* intermetallic Ni2AgAl5 (Imm2): BEEF-vdW V/N 14.5 Å³ per atom
* barium calcium zinc selenide (BaCaZnSe3) (P1), P1 order with 67% unlike pairs: MACE-MPA-0 (machine-learned potential) V/N 29.4 Å³ per atom
* InSTe (P2_1/c): revTPSS V/N 27.4 Å³ per atom
* copper gold bismuth telluride (CuAuBi2Te6) (Cm), +0.8% uniaxial strain along [001]: DFT-PBEsol V/N 32.5 Å³ per atom
* GeSiO4 (P-421m), +1.6% biaxial strain in the (100) plane: MACE-MPA-0 (machine-learned potential) V/N 9.0 Å³ per atom
* intermetallic Pd3Cd (P6_3/mmc): r²SCAN+rVV10 V/N 15.7 Å³ per atom
* CSe2 (P42/mnm), at 1 GPa: PET-MAD-S 1.6+D3(BJ) (machine-learned potential) (remark: doubtful: it relaxed to a cell whose proportions differ from the given one's by over 8%) V/N 27.0 Å³ per atom
* HfO2Se2Zr (Pmm2), at 2 GPa: MACE-MPA-0 (machine-learned potential) V/N 19.9 Å³ per atom
* barium niobium iron sulfide (Ba3NbFe2S9) (P-3m1), at 1 GPa: PET-OMat-S (machine-learned potential) V/N 21.9 Å³ per atom
* rhombohedral KNbO3 (R3m), -2% biaxial strain in the (10-10) plane: PET-OMat-S (machine-learned potential) V/N 13.5 Å³ per atom [measured: unstrained KNbO3 (P4mm): volume 12.98 Å³/atom (diffraction)]
* inverse spinel Fe2MgO4 (Imma): rigid-ion Morse (force field) V/N 10.0 Å³ per atom [measured: Fe2MgO4 (P4122): volume 9.98 Å³/atom (diffraction)]
* PdS2Se2W (P-3m1): rev-vdW-DF2 V/N 19.4 Å³ per atom
* GeBi2Te4 (I-4m2): PET-OMAD-S (machine-learned potential) V/N 32.3 Å³ per atom [measured: GeBi2Te4 (R-3m): volume 29.61 Å³/atom (diffraction)]
* S2Se4Sn2Ta (C2/m): r²SCAN+D3(BJ) V/N 24.4 Å³ per atom
* ilmenite-type NiO3Ti, at 12 GPa: DFT-HSE06 V/N 9.5 Å³ per atom [measured: NiO3Ti (R-3) at ambient pressure: volume 10.11 Å³/atom (diffraction)]
* AsCd6Cs3P5Rb3 (P31m): DFT-HSE06 V/N 32.1 Å³ per atom
* CsLiZnTe2 (I-4m2): DFT-PBEsol V/N 30.2 Å³ per atom
* Se5TeZr3 (R3), -4.5% biaxial strain in the (0001) plane: rev-vdW-DF2 V/N 24.3 Å³ per atom
* CdSSeSr (R3m): SCAN+rVV10 V/N 24.8 Å³ per atom
* C20H17ClN2O4 (P1): r²SCAN+D3(BJ) V/N 9.6 Å³ per atom [measured: volume 10.29 Å³/atom (296 K, diffraction)]
* intermetallic Y3Ni4Zn2 (C2/m): r²SCAN+rVV10 V/N 16.8 Å³ per atom
* Al7As2Sb5 (R3m), at 3 GPa: DFT-HSE06 V/N 26.2 Å³ per atom
* HfPt2Se4Te2 (Cm), +1% biaxial strain in the (001) plane: rev-vdW-DF2 V/N 24.3 Å³ per atom
* Hf2ReS3Se3 (Cm), -0.5% biaxial strain in the (001) plane: r²SCAN+D3(BJ) V/N 21.6 Å³ per atom
* Ca6F6O2S (P-31m): SevenNet-l3i5+D3(BJ) (machine-learned potential) V/N 14.7 Å³ per atom
* BaSrNH (Cm), +2% biaxial strain in the (010) plane: PET-MAD-S 1.6+D3(BJ) (machine-learned potential) V/N 21.5 Å³ per atom
* Hg4Mg3Se2Te5 (R3m): DFT-HSE06 V/N 32.5 Å³ per atom
* Hg2Pb2SSe3 (P3m1): DFT-HSE06 V/N 33.4 Å³ per atom
* Ta2Si5C7 (R3m): PET-OMat-S (machine-learned potential) V/N 11.6 Å³ per atom
* intermetallic Ti2NbCo8Al (Fmmm): DFT-r2SCAN V/N 11.7 Å³ per atom
* Bi2Li2O2SSe (P4mm): rev-vdW-DF2 V/N 17.1 Å³ per atom
* lithium germanide (Li3Ge) (Fm-3m): DFT (LDA) V/N 13.8 Å³ per atom